First-principles data

- Mo3O7F2 [Amm2]: PBEsol rigidity modulus 89 GPa, Young's modulus 231 GPa
- hexagonal CaAl3 [P63/mmc, No. 194]: r²SCAN, from the optical spectrum ħω_p (Drude) 4.19 eV
- cubic Nb6SnAs [F4132, No. 210]: r²SCAN with the coupling to phonons electronic heat capacity coefficient γ_el (r2SCAN functional) 32.40 mJ/(mol K²)
- trigonal YTiRuO6 [P312, No. 149]: HSE06, on the structure from r²SCAN, of the electrons alone, at long wavelengths refraction index 2.321, n_max − n_min 0.391
- monoclinic Ac2Ge2O7 [P21/c, No. 14]: r²SCAN mean atomic volume 16.3 Å³ per atom
- tetragonal AuAlGeTe4 [I-4, No. 82]: HSE06+D3 calculated energy band gap 0.87 eV
- Pd3In2S2 [R-3m], (0001) surface: r²SCAN vacuum work function 4.80 eV
- tetragonal Mg2HgCdS4 [I-42m, No. 121]: r²SCAN ΔE_f -1.08 eV/atom
- triclinic CrSiS3 [P-1, No. 2]: r²SCAN+rVV10 ΔE_f -0.74 eV/atom
- triclinic Sn4Si2Se3S5 [P1, No. 1]: r²SCAN+rVV10 rigidity modulus 12 GPa, Young's modulus 30 GPa
- orthorhombic RuOsSi4 [Cmce, No. 64]: r²SCAN net magnetization 0.00 μB per atom
- cubic Ba2GaNbO6 [Fm-3m, No. 225], gap: G0W0, wavelength: 193, period: 100, width: 30, height: 150: r²SCAN with the gap of G0W0@r²SCAN, with independent particles real part of the film's complex refractive index at 193 nm 2.58, optical constant k of the film at 193 nm 1.22
- tetragonal ZnAu2GeS4 [P-4, No. 81], temperature: 300: Boltzmann equation in PET-MAD, on a structure that the potential relaxed and DFT didn't coherence fraction κ_C/κ_L at room temperature (MLIP, BTE) 2.64 %, Γ_4ph/Γ_total of heat-carrying modes (300 K, BTE, ML potential) 10.9 %, phonon mean-free-path at a normalised accumulated thermal conductivity of 0.5 at room temperature (Peierls–Boltzmann equation, ML interatomic potential) 17.8 nm, a-axis lattice thermal conductivity at room temperature (BTE, machine-learned potential) 1.72 W m-1 K-1, lattice contribution to the thermal conductivity along b at room temperature (Boltzmann transport, ML interatomic potential) 1.72 W m-1 K-1, phonon thermal conductivity along the c axis at room temperature from the BTE with an ML potential 4.05 W m-1 K-1
- AgInP4S6 [P3]: HSE06 calculated energy band gap 2.28 eV
- monoclinic Mg2AlTaN4 [Pc, No. 7]: r²SCAN (remark: without LO-TO splitting) ω_max(Γ) 866 cm^-1
- LiTl2CrF6 [Fm-3m]: r²SCAN ρ 6.98 g/cm^3, ΔE vs. competing phases -7 meV atom⁻¹, cohesion energy 4.13 eV/atom
- monoclinic Hg2As3P [Pm, No. 6]: r²SCAN mean atomic volume 26.7 Å³ per atom
- defect chalcopyrite CdGa2Te4 [I-4]: r²SCAN+rVV10 mean atomic volume 32.0 Å³ per atom; vs observed: volume 31.32 Å³/atom (diffraction)
- tetragonal AgAl2P5 [I-42m, No. 121]: HSE06+D3 mean atomic volume 19.1 Å³ per atom
- cubic Cd4TeSe3 [P-43m, No. 215], temperature: 300: r²SCAN+rVV10 κ_L along the highest-κ direction at room temperature (r2SCAN, BTE) 3.85 W m-1 K-1, average lattice thermal conductivity κ_L at room temperature without isotope scattering (Boltzmann transport equation, r2SCAN) 3.88 W m-1 K-1, four-phonon (4ph) share of scattering among the phonons responsible for heat transport at room temperature from the Peierls–Boltzmann equation in r2SCAN 32.3 %, thermal-conductivity-weighted median phonon mean free path at room temperature from r2SCAN BTE calculations 79.0 nm, phononic thermal conductivity κ_ph parallel to the crystallographic a axis at room temperature from the BTE at the r2SCAN level 3.85 W m-1 K-1, r2SCAN lattice thermal conductivity κ_L in the b direction at room temperature from the phonon Boltzmann equation 3.85 W m-1 K-1
- rhombohedral CaLa3Rh8 [R3m, No. 160]: r²SCAN calculated energy band gap 0.00 eV
- rhombohedral ZnAs2Cl2 [R-3m, No. 166], temperature: 900, bands: hse06, carriers: electrons, doping: 19: r²SCAN's bands fitted to HSE06's (with spin-orbit coupling) SOC-included HSE06 gap of the input bands 2.15 eV
- In(TeO3)Br [Pnma]: r²SCAN+rVV10 ρ 5.72 g/cm^3, ΔE vs. competing phases 79 meV atom⁻¹, cohesion energy 3.81 eV/atom
- orthorhombic RaCu2O4 [Cmmm, No. 65]: r²SCAN+U compression modulus 64 GPa
- hexagonal Ni2FeS3 [P-62m, No. 189], gap: own, wavelength: 193, period: 100, width: 30, height: 150: r²SCAN, with independent particles real part of the film's complex refractive index at 193 nm 2.25, optical constant k of the film at 193 nm 1.53
- orthorhombic tin(II) oxide [Pmn21, No. 31]: r²SCAN+rVV10 mean atomic volume 19.0 Å³ per atom; vs observed: SnO (P4/nmm): volume 17.48 Å³/atom (diffraction)
- hexagonal LiScGe [P-62m, No. 189]: r²SCAN ΔE_f -0.74 eV/atom
- rhombohedral K3LiBr4 [R-3c, No. 167]: r²SCAN+rVV10 ΔE_f -1.88 eV/atom
- rhombohedral MgMnTi2O6 [R3, No. 146]: Boltzmann equation in r²SCAN+U (remark: without scattering by spins) r2SCAN+U Boltzmann-transport phonon thermal conductivity anisotropy factor (highest/lowest direction) at room temperature 1.12, lattice thermal conductivity along the least conductive direction at room temperature (BTE, r2SCAN+U) 7.62 W m-1 K-1, orientation-averaged phonon thermal conductivity at room temperature from r²SCAN+U Boltzmann transport calculations 8.25 W m-1 K-1
- ThCr2Si2-type TlCo2S2 [I4/mmm, No. 139]: r²SCAN mean atomic volume 18.8 Å³ per atom; vs observed: volume 18.13 Å³/atom (diffraction)
- Ga2Ge3Se [I-4m2]: HSE06 calculated energy band gap 0.34 eV
- orthorhombic RbAg2Au3 [Cmmm, No. 65], (221) surface plane: r²SCAN vacuum work function 3.47 eV